DFT results

crystal  symmetry  case  measured  method  remark  highest-frequency Γ mode without LO–TO splitting [cm^-1]
tetragonal Li2CdPbO4  I-42m  -  -  PBEsol  without LO-TO splitting  541
tetragonal ordered InP0.4Sb0.6  I-4m2  -  -  PET-MAD-S 1.6 (machine-learned potential)  without LO-TO splitting  292
trigonal TiW3S5Te3  P3m1  -  -  rVV10  without LO-TO splitting  396
tetragonal LiAg4Cl5  I4/m  -  -  PBEsol  without LO-TO splitting  204
tetragonal ScMn2Si2  I4/mmm  -  -  MACE-MPA-0 (machine-learned potential)  without LO-TO splitting  413
K6O2Te  P-31m  -  -  LDA  without LO-TO splitting  333
tetragonal InSbSe2  P4/mmm  -  -  PBEsol  without LO-TO splitting  140
monoclinic PbCdSSe  C2/m  -  -  PBEsol  without LO-TO splitting  207
monoclinic ordered Ga0.75Al0.25P0.25Sb0.75  Cm  biaxial ε∥ = +1%, (010) plane  -  r2SCAN  without LO-TO splitting  377
tetragonal Ca3Ga2O6  I4/mmm  external pressure of 6 GPa  -  r2SCAN+D3(BJ)-ATM  without LO-TO splitting  739
Y3AuZn2  P-3m1  -  -  PBEsol  without LO-TO splitting  164
rhombohedral LiRuF6  R-3  -  -  HSE06  without LO-TO splitting  690
Cu3AsTe4  I-42m  -  -  PET-OMat-S (machine-learned potential)  without LO-TO splitting  183
orthorhombic HfSi2GeO8  Cmm2  external pressure of 3 GPa  -  PBEsol  without LO-TO splitting  897
monoclinic Ba2HgO2Br2  C2/m  -  -  SevenNet-l3i5+D3(BJ) (machine-learned potential)  without LO-TO splitting  609
tetragonal MgCuGa  I4mm  -  -  PBEsol  without LO-TO splitting  260
MgB2SeS3  Cm  -  -  r2SCAN  without LO-TO splitting  776
C15 HfV2  Fd-3m  -  -  r2SCAN  without LO-TO splitting  236
trigonal La3YO6  P3m1  -  -  MACE-MPA-0 (machine-learned potential)  without LO-TO splitting  533
tetragonal ordered PdNi2Zn0.5Cd2.5  I4/mmm  external pressure of 1.5 GPa  -  PBEsol  without LO-TO splitting  240
rhombohedral KAsF6  R-3  with the lattice vectors of KPF6  unstrained KAsF6 (R-3): highest zone-centre phonon 703 cm⁻¹ (powder, infrared absorption)  PBEsol  without LO-TO splitting  660
trigonal Mg5ZnS2Te4  P3m1  -  -  PET-MAD-S 1.6 (machine-learned potential)  without LO-TO splitting  371
NaIn2Br3  Immm  -  -  PET-MAD-S 1.6 (machine-learned potential)  without LO-TO splitting  154
rhombohedral LaInS2  R-3m  -  -  r2SCAN  without LO-TO splitting  238
tetragonal NbVRu  I4mm  -  -  HSE06  without LO-TO splitting  339
monoclinic Cd2HgSeTe2  Cm  strained +1.12% in shear between [001] and [010]  -  r2SCAN  without LO-TO splitting  173
LaSe2  C2/m  -  -  WC  without LO-TO splitting  215
CdSnPAs  I212121  +1% biaxial strain in the (100) plane  -  PET-OMAD-S (machine-learned potential)  without LO-TO splitting  316
hexagonal Ni2Co3Pd  P-6m2  biaxial ε∥ = -0.5%, (11-20) plane  -  r2SCAN  without LO-TO splitting  297
HfZrMn4  F-43m  -  -  HSE06  doubtful; without LO-TO splitting  326
CdI2-type VI2  P-3m1  uniaxial [1-100] strain of -3%  -  rVV10  without LO-TO splitting  195
triclinic ordered CuIn0.5Al0.5S0.5Se1.5  P1  -  -  r2SCAN  without LO-TO splitting  403